Computed values

Ca2InSbO6 (#12), (100) in-plane biaxial strain of -0.8%; optPBE-vdW; theoretical band gap: 1.94 eV [expt.: unstrained Ca2InSbO6 (P21/c): band gap = 4.5 eV (powder, diffuse reflectance)]
InGaSSe2 (#9); HSE06; theoretical band gap: 2.46 eV
ordered Ga0.25Al0.75N (#38), (001) in-plane biaxial strain of -1.5%; HSEsol; theoretical band gap: 4.22 eV [expt.: Ga0.25Al0.75N (alloy, P63mc): band gap = 5.2 eV (film, doped, 295 K, photoluminescence)]
MgLi2SiTe4 (#121); r2SCAN; theoretical band gap: 1.81 eV
LiHF (#12); PBEsol; theoretical band gap: 7.18 eV
CO2 (#167); B3LYP; theoretical band gap: 8.67 eV
trigonal BaSi2 (#164), uniaxial [0001] strain of +1.2%; WC; theoretical band gap: 0.00 eV [expt.: unstrained BaSi2 (orthorhombic BaSi2 type, Pnma): band gap = 1.3 eV (300 K, indirect)]
WZr2TiN2 (#38); HSE06; theoretical band gap: 0.00 eV
ZnO, sheared by +1.5% between the [0001] and [11-20] axes; HSE06; theoretical band gap: 2.49 eV [expt.: unstrained ZnO (P63mc): band gap = 3.44 eV (0 K)]
Ti6RuAlC4 (#187); rev-vdW-DF2; theoretical band gap: 0.00 eV
Ga3AlAs3Sb (#160), sheared by +2.4% between the [0001] and [1-100] axes; HSE06; theoretical band gap: 0.67 eV
RbScO2 (P4/nmm), at 3 GPa; PBEsol; theoretical band gap: 3.52 eV
Ta5V (#65), (010) in-plane biaxial strain of +2.25%; r2SCAN; theoretical band gap: 0.00 eV
Ga3AlPSb3 (#8), (010) in-plane biaxial strain of +1%; r²SCAN+D4; theoretical band gap: 0.31 eV
ordered Sr0.25Ba0.75S (#123); SCAN; theoretical band gap: 2.58 eV
Ca2MgTe2S (#71); DD-PBE0; theoretical band gap: 2.93 eV
ordered Cu3In0.5Al0.5 (#187); PBEsol; theoretical band gap: 0.00 eV
Ba4Mg2CuAuSn4 (#44); HSE12s; theoretical band gap: 0.00 eV
MgP4 (#14), 10 GPa; PBEsol; theoretical band gap: 0.00 eV
SrMgIn3 (#119); HSE06; theoretical band gap: 0.00 eV
27R-SiC (R3m), +2% uniaxial strain along [0001], other dimensions held; DD-r²SCANH; theoretical band gap: 3.19 eV [expt.: unstrained SiC (6H, P63mc): band gap = 3.0 eV (UV-Vis-NIR transmission)]
Ta3AlC2 MAX phase, uniaxial [1-100] strain of +0.5%; HSE06; theoretical band gap: 0.00 eV
Cd3HgS4 (Cmmm), on the lattice of Mg3HgS4; HSE06; theoretical band gap: 0.45 eV
Al2CO (#122); HSE06; theoretical band gap: 2.85 eV